Simulation summary

1. rhombohedral PbZnS$_2$ (R3m): rev-vdW-DF2 density 5.325 g/cm³, mean distance to the nearest neighbour 2.471 Å, lattice constant a 3.922 Å, lattice constant c 23.65 Å, mean distance from the Zn site to its 4 nearest neighbours 2.376 Å
2. L12 PtAu$_3$: PBEsol volume 16.7 Å³ per atom
3. tetragonal Ga$_4$P$_2$AsSb (I-4), +1.6% equibiaxial strain in (110): PET-MAD-S 1.6+D3(BJ) (machine-learned potential) volume 23.0 Å³ per atom
4. monoclinic ordered Mg$_{0.5}$Zn$_{0.5}$O (Cm), -1.2% [010] uniaxial strain: r2SCAN volume 11.8 Å³ per atom
5. cubic GaCoO$_3$ (Pm-3m): revPBE calculated band gap 0.00 eV
6. tetragonal TiMoN$_2$ (P4/mmm): PET-OMat-S (machine-learned potential) formation energy -0.94 eV per atom
7. orthorhombic tin(II) sulfide (Pnma): LDA shear modulus (Hill average) 26.35 GPa, Young's modulus (Hill average) 65.54 GPa, Poisson's ratio (Hill average) 0.244, longitudinal speed of sound in a polycrystal 3.783 km/s, transverse speed of sound in a polycrystal 2.202 km/s; vs experiment: shear modulus = 14.5 GPa (ultrasonic pulse echo), Young's modulus = 39.6 GPa (ultrasonic pulse echo), Poisson's ratio = 0.37 (ultrasonic pulse echo), longitudinal speed of sound = 3715 m/s (ultrasonic pulse echo), transverse speed of sound = 1701 m/s (ultrasonic pulse echo)
8. Na2MgMn3O8 (R-3m): PET-OMat-S (machine-learned potential) volume 11.4 Å³ per atom
9. hexagonal NaBeSb (P6$_3$/mmc), under biaxial strain of -2.4% in the (0001) plane, other dimensions fixed: r2SCAN calculated smallest direct gap 1.917 eV
10. Al2PSb (R3m): AM05 (remark: without LO-TO splitting) highest zone-center phonon 412 cm⁻¹
11. wurtzite ZnSe (P63mc): HSE06@PBE calculated band gap 2.43 eV; vs experiment: band gap = 2.8 eV (wurtzite, 300 K, direct)
12. SnSSe (Cm), -1.6% biaxial strain in the (001) plane: HSE06@PBE calculated band gap 1.38 eV; vs experiment: SnSSe (alloy, P-3m1): band gap = 1.59 eV (nanostructure, diffuse reflectance)
13. tetragonal Pb$_2$HfZrO$_6$ (P4/mmm): LAK formation energy -2.86 eV per atom
14. orthorhombic NbMoO$_5$ (Amm2), -1% [001] uniaxial strain: PBEsol magnetic moment 0.08 μB per atom
15. rhombohedral zinc silicon nitride (R3m), under biaxial strain of +1.6% in the (0001) plane, other dimensions fixed: PBE lowest optical phonon at the zone centre (negative if imaginary) 166.7 cm⁻¹
16. tetragonal BaZnPF (P4/nmm): PBE elastic Debye temperature 293.8 K
17. orthorhombic ordered Pd$_2$Ge$_{0.5}$Si$_{0.5}$ (Pmn2$_1$): SevenNet-0 (machine-learned potential) shear modulus (Hill average) 20.04 GPa, Young's modulus (Hill average) 57.57 GPa
18. monoclinic MgCd$_5$S$_3$Se$_3$ (Pm): PBEsol volume 26.1 Å³ per atom
19. orthorhombic Ti$_2$Nb$_3$Mo$_3$ (Pmm2), +2.4% equibiaxial strain in (010): LDA calculated band gap 0.00 eV
20. orthorhombic HfTiNbN$_3$ (Imm2): PBEsol formation energy -1.72 eV per atom
21. monoclinic MoSeO$_4$ (P2/m), under 2.5 GPa pressure: PBEsol lattice constant a 4.587 Å, lattice constant b 3.228 Å, lattice constant c 4.590 Å, density 5.838 g/cm³, mean distance to the nearest neighbour 1.973 Å, shortest distance from Se to its first shell of neighbours 2.023 Å
22. orthorhombic PbSn$_3$S$_8$ (Cmmm): SevenNet-0 (machine-learned potential) (remark: without LO-TO splitting) highest zone-center phonon 340 cm⁻¹
23. CaBaZr2O6 (Amm2): PBE formation energy -3.25 eV per atom
24. CaV2O6 (C2/m), at 3 GPa: r2SCAN hole mass (harmonic mean over directions) 2.277 m_e